First-principles data

- Bi2TlS4Cl (C2/m, monoclinic), pressure: 1.5 GPa: SCAN0 calculated Eg^dir 2.903 eV
- AgNCO (Cmcm), at 8 GPa: HSE06+D3 calculated Eg^dir 3.162 eV, directionally averaged hole effective mass (harmonic mean) 0.822 mₑ
- N (R-3c), +1.2% shear strain between [1-100] and [11-20]: GW (G0W0@r²SCAN) calculated Eg^dir 13.65 eV; vs measured: N2 (Pa-3): optical gap = 8.5 eV (film, 6 K, VUV absorption)
- SrGe3Te4 (Pm), on the lattice of BaGe3Te4: SCAN0 calculated Eg^dir 1.736 eV, median ħω of optical transitions 4.108 eV
- ScCl3 (Pmmn, orthorhombic), lattice fixed to that of YCl3: DSH calculated Eg^dir 6.362 eV, median ħω of optical transitions 12.22 eV
- Fr2TeCl6 (Fm-3m), +2.4% biaxial strain in the (110) plane, other dimensions held: CAM-B3LYP calculated Eg^dir 6.362 eV, median ħω of optical transitions 12.18 eV
- ordered Al0.5Ga0.5N (P3m1, trigonal): SCAN0 calculated Eg^dir 4.782 eV
- PbGe2Cl6 (C2/m, monoclinic), uniaxial [100] strain of -3%: LMBJ calculated Eg^dir 4.037 eV
- rhombohedral LaAlO3 (R-3c), +1.5% shear strain between [0001] and [11-20]: HSE12s calculated Eg^dir 5.444 eV, median ħω of optical transitions 10.96 eV; vs measured: unstrained LaAlO3 (R-3c): band gap = 5.6 eV (single crystal, optical measurement)
- YIn2Ga2N5 (Immm, orthorhombic), lattice fixed to that of ScIn2Ga2N5: HSE06 calculated Eg^dir 2.100 eV
- CaC2-III (C2/m, monoclinic): LDA calculated Eg^dir 2.612 eV
- Na3SF (Pm-3m, cubic): GW (G0W0@r²SCAN) calculated Eg^dir 5.102 eV, median ħω of optical transitions 9.011 eV
- HgP2 (P63/mmc, hexagonal), (0001) plane strained biaxially by +2%: HSE06+D3 calculated Eg^dir 0.841 eV, E_strained − E_unstrained 7.172 meV atom⁻¹, mean in-plane stress (negative in compression) 2.526 GPa
- orthorhombic perovskite KNbO3: PBEsol (remark: doubtful: a reported test of magnetic order or of stability may not show what is said of it) calculated Eg^dir 2.767 eV
- CsPbInCl6 (P312, trigonal), +1.5% biaxial (0001) strain at constant perpendicular cell length: PBEsol calculated Eg^dir 3.581 eV
- WS2 (P-6m2, hexagonal), pressure: 3 GPa: LDA+SOC calculated Eg^dir 1.722 eV; vs measured: WS2 (P63/mmc) at ambient pressure: smallest direct gap = 1.98 eV (300 K, A exciton transition energy, exciton binding not added)
- C6H12S2 (P-1), at 1.5 GPa: HSE06+D3 calculated Eg^dir 3.344 eV
- Au2HfS2Se (C2/m, monoclinic): PBEsol calculated Eg^dir 0.342 eV
- SeOCl2 (P21/m), at 0.5 GPa: HSEsol calculated Eg^dir 4.290 eV, median ħω of optical transitions 7.673 eV
- rhombohedral Lu6MoO12 (R-3, rhombohedral): HSE06 calculated Eg^dir 3.469 eV
- C6H11NO5 (P1, triclinic), ε = +1.5% along [010], all other strain components zero: DD-r²SCANH calculated Eg^dir 9.400 eV
- hexagonal delafossite ScCuO2, shear strain of +3% between the [11-20] and [1-100] directions: CAM-B3LYP calculated Eg^dir 6.995 eV; vs measured: unstrained ScCuO2 (3-layer polytype, R-3m): optical gap = 3.88 eV (powder, UV-vis absorption spectra)
- CdGeN2 (I-42d, tetragonal): HSE06 calculated Eg^dir 2.115 eV
- Kr (Fm-3m, cubic), pressure: 6 GPa: rVV10 calculated Eg^dir 7.266 eV; vs measured: Kr (solid, Fm-3m) at ambient pressure: band gap = 11.6 eV (single crystal)